{"compound": "TaMoC", "space_group": "#18", "method": "r2SCAN", "volume [Å³ per atom]": 13.0}
{"compound": "AgRuO3", "space_group": "#167", "method": "r2SCAN", "volume [Å³ per atom]": 12.7}
{"compound": "Rb2LiVS4", "space_group": "#70", "method": "PBE", "volume [Å³ per atom]": 29.3, "measured": "volume 27.53 Å³/atom (diffraction)"}
{"compound": "ZrPd2Zn", "space_group": "#225", "method": "PBE", "volume [Å³ per atom]": 16.7}
{"compound": "Na3AlP2", "space_group": "Ibam", "method": "r2SCAN", "volume [Å³ per atom]": 22.2, "measured": "volume 22.63 Å³/atom (diffraction)"}
{"compound": "rutile NiO2", "system": "spin-unpolarized", "method": "r2SCAN+rVV10", "volume [Å³ per atom]": 8.6}
{"compound": "Rb3Sn2HO3", "space_group": "#164", "method": "vdW-DF3-opt2", "volume [Å³ per atom]": 25.6}
{"compound": "LiMgMn2Ni4", "space_group": "#123", "method": "r2SCAN", "volume [Å³ per atom]": 12.1}
{"compound": "Na3Mn2Cl8", "space_group": "C2/c", "method": "HSE06", "volume [Å³ per atom]": 24.6}
{"compound": "Li2C2O4", "space_group": "#1", "method": "r2SCAN", "volume [Å³ per atom]": 9.9}
{"compound": "TlBiF4", "space_group": "#152", "method": "PBE", "volume [Å³ per atom]": 19.3}
{"compound": "Li2Cu2HfSe4", "space_group": "#50", "method": "PBE", "volume [Å³ per atom]": 22.7}
{"compound": "MgPd3HgIn", "space_group": "P3m1", "method": "r2SCAN", "volume [Å³ per atom]": 16.9}
{"compound": "Li2SiF6", "space_group": "#18", "method": "PBE", "volume [Å³ per atom]": 10.3}
{"compound": "Ba2SrWO6", "space_group": "#5", "method": "HSEsol", "volume [Å³ per atom]": 20.1}
{"compound": "CrWO3(OH)3", "space_group": "#146", "method": "r2SCAN", "volume [Å³ per atom]": 9.6}
{"compound": "RbKTc2Cl6", "space_group": "#225", "method": "r2SCAN", "volume [Å³ per atom]": 29.4}
{"compound": "Y2CrO5", "space_group": "#62", "method": "r2SCAN+U", "volume [Å³ per atom]": 13.1}
{"compound": "Fe2F5", "space_group": "#15", "method": "r2SCAN+U+rVV10", "volume [Å³ per atom]": 12.5}
{"compound": "K2TiS3", "space_group": "#63", "method": "r2SCAN", "volume [Å³ per atom]": 26.6}
{"compound": "D019 ZrNi3", "space_group": "#194", "method": "PBE", "volume [Å³ per atom]": 13.2, "measured": "volume 13.27 Å³/atom (diffraction)"}
{"compound": "CaPdTe", "space_group": "Pnma", "method": "PBE", "volume [Å³ per atom]": 23.4}
{"compound": "KPO3", "space_group": "Pnma", "method": "r2SCAN", "volume [Å³ per atom]": 16.1, "measured": "volume 17.11 Å³/atom (diffraction)"}
{"compound": "Ba3Ho4O9", "space_group": "#146", "method": "HSE06", "volume [Å³ per atom]": 16.7, "measured": "volume 16.86 Å³/atom (diffraction)"}